Computed values

Formula  Space group  Functional  Result  observed
Ca3Fe2Si3O12  Ia-3d  r²SCAN0  calculated lowest direct bandgap 5.51 eV  -
hexagonal yttrium indate  P6$_3$cm, no. 185  DFT-r2SCAN  cell volume per atom 14.0 Å^3/atom  volume = 13.86 Å³/atom (diffraction)
HT-lithium cobalt dioxide  -  r²SCAN+D4  second-order elastic constant C$_{33}$ 247 GPa; second-order elastic constant C$_{44}$ 70.9 GPa; second-order elastic constant C$_{66}$ 148 GPa  -
α-sodium vanadium trioxide  -  revPBE  E$_{form}$ -2.25 eV atom⁻¹  formation enthalpy = -1147 kJ/mol (monoclinic, 298 K)